DFT results

Within PET-OMat-S (machine-learned potential), orthorhombic ZrSnS4 (Cmmm) is found to have a mean atomic volume of 23.7 Å³/atom. Within rev-vdW-DF2, monoclinic SnZnO2 (Pm) (at 1.5 gigapascals) is found to have a cell parameter a of 4.380 Å, a b of 3.303 Å, a length of lattice vector c of 5.191 Å, a ρ_calc of 5.223 g/cm^3 and a ⟨dNN⟩ of 1.958 Å. orthorhombic TiNiAl (Amm2) (+2% strain applied along the [010] axis) was studied in LDA, where its mean atomic volume equals 13.4 Å³/atom. Within HSE06@PBE, tetragonal In2AlSb3 (I-4m2) (lattice parameters set to Ga2AlSb3 values) is found to have a calculated minimum direct band gap of 1.564 eV. Within LDA, trigonal Zr2TiS3Se3 (P3m1) is found to have an enthalpy of formation of -1.42 eV per atom. Zr4HfS10 (Immm) was studied in LDA, where its electronic DOS in a window of about ±0.4 eV centered on the Fermi energy equals 0.345 states/eV per atom. InB2N3 (Cmc21) was studied in GGA-PBE (remark: doubtful), where its hole conductivity effective mass (directional harmonic mean) equals 1.319 m₀. Within GGA-PBE, orthorhombic CdHgBe3Se5 (Imm2) is found to have a calculated minimum direct band gap of 1.160 eV. Within revPBE, cubic SrTiO3 (Pm-3m) (at 6 GPa) is found to have a mean atomic volume of 12.0 Å³/atom. In experiments on SrTiO3 (Pm-3m) at ambient pressure, the volume is 11.91 Å³/atom (diffraction). Within LDA, a sheet of CdBr2 is found to have an enthalpy of formation of -1.14 eV per atom. monoclinic TiWN (Cm) (-1.5% equibiaxial strain in (001)) was studied in GGA-PBEsol, where its mean atomic volume equals 11.7 Å³/atom. Within PBE+D3(BJ), orthorhombic TaW2MoSe8 (Pmm2) (+2% equibiaxial strain in (010)) is found to have a strain energy of 10.71 meV per atom and a mean in-plane stress σ∥ (positive = tensile) of 4.166 GPa. Within PET-OMAD-S (machine-learned potential), hexagonal CdZn2O3 (P63mc) (remark: without LO-TO splitting) is found to have an ω_max(Γ) of 563 cm⁻¹. Ba2ZrHfO6 (P4/mmm) was studied in RPBE (remark: doubtful), where its hole conductivity effective mass (directional harmonic mean) equals 1.262 m₀. rock-salt CeP was studied in GGA-PBEsol, where its mean atomic volume equals 23.3 Å³/atom. Experimentally, it has a volume of 25.63 Å³/atom (diffraction). Al4GaP4Sb (Cm) (-3% biaxial strain in the (001) plane) was studied in GGA-PBE, where its cell parameter a equals 20.15 Å, its b equals 3.872 Å, its length of lattice vector c equals 5.771 Å, its ρ_calc equals 3.240 g/cm^3, its ⟨dNN⟩ equals 2.384 Å and its min. Al–1NN distance equals 2.350 Å. Within GGA-PBEsol, tetragonal CrMoO6 (P4/mmm) (at 7.5 gigapascals) (remark: doubtful) is found to have a cell parameter a of 3.667 Å, a length of lattice vector c of 7.274 Å, a ρ_calc of 4.141 g/cm^3, a ⟨dNN⟩ of 1.807 Å and an average distance from the Cr site to its 6 nearest neighbors of 1.810 Å. Within r²SCAN, monoclinic ScAl3O6 (Cm) (+3.6% equibiaxial strain in (100)) (remark: doubtful) is found to have an average electron effective mass of 1.41 m₀. cubic NaLaZr2O6 (Fm-3m) was studied in r2SCAN+D3(BJ)-ATM, where its calculated minimum direct band gap equals 3.131 eV. Within GGA-PBE, monoclinic W3MoSi8 (C2/m) is found to have a calculated energy band gap of 0.00 eV. Within PET-OMAD-S+D3(BJ) (machine-learned potential), rhombohedral Hg7S4Se3 (R3m) is found to have a VRH shear modulus G of 12.22 GPa, an E_VRH of 34.31 GPa, a single-crystal elastic constant C11 of 80.98 GPa, a single-crystal elastic constant C12 of 50.20 GPa, a single-crystal elastic constant C13 of 45.76 GPa and a single-crystal elastic constant C33 of 88.32 GPa. Within GGA-PBE, orthorhombic HfSnO4 (Cmmm) (remark: without LO-TO splitting) is found to have an ω_max(Γ) of 738 cm⁻¹. hexagonal Ti2SiGe (P-6m2) ((0001) plane strained biaxially by -2.4%, remaining dimensions unchanged) was studied in LDA, where its Fermi velocity averaged over the Fermi surface equals 2.983 10⁵ m/s, its strain energy equals 14.86 meV per atom and its mean in-plane stress σ∥ (positive = tensile) equals -6.114 GPa. Within LDA, an isolated sheet of InTe (remark: without LO-TO splitting) is found to have an ω_max(Γ) of 212 cm⁻¹.